DFT results

compound  symmetry  theory  volume by a learned potential, on a structure that it relaxed and DFT didn't [Å³ per atom]  formation energy by a learned potential, on a structure that it relaxed and DFT didn't [eV per atom]  energy above rivals by a learned potential, on a structure that it relaxed and DFT didn't [meV per atom]  experimental value
Y3ZrH12  P-6m2  a learned potential, on a structure that the potential relaxed and DFT didn't  8.80  -0.593  34  -
RhPd3Pt4P  Cmcm  a learned potential, on a structure that the potential relaxed and DFT didn't  14.43  -0.192  74  -
SrS7O22  P1  a learned potential, on a structure that the potential relaxed and DFT didn't  14.45  -1.483  26  -
CsLi3Bi2  P6_3/mmc  a learned potential, on a structure that the potential relaxed and DFT didn't  29.54  -0.492  90  -
KPb2LuSi2O8  C2/c  a learned potential, on a structure that the potential relaxed and DFT didn't  14.07  -2.669  29  -
Na3BO3  Pnnm  a learned potential, on a structure that the potential relaxed and DFT didn't  11.84  -2.223  8  Na3BO3 (P21/c): volume 12.18 Å³/atom (diffraction)
Mg2IrH4  I4/mmm  a learned potential, on a structure that the potential relaxed and DFT didn't  9.72  -0.378  0.0  -
ZrZn2Al2  I4/mmm  a learned potential, on a structure that the potential relaxed and DFT didn't  16.67  -0.196  202  -
Cs4Cd3  P6_3/m  a learned potential, on a structure that the potential relaxed and DFT didn't  65.05  0.013  46  -
SrS4O13  C2/c  a learned potential, on a structure that the potential relaxed and DFT didn't  14.33  -1.680  23  -
Cs2AuF  P2_1/m  a learned potential, on a structure that the potential relaxed and DFT didn't  35.93  -1.460  70  -
Li2CuBeP2  P-4m2  a learned potential, on a structure that the potential relaxed and DFT didn't  13.35  -0.514  59  -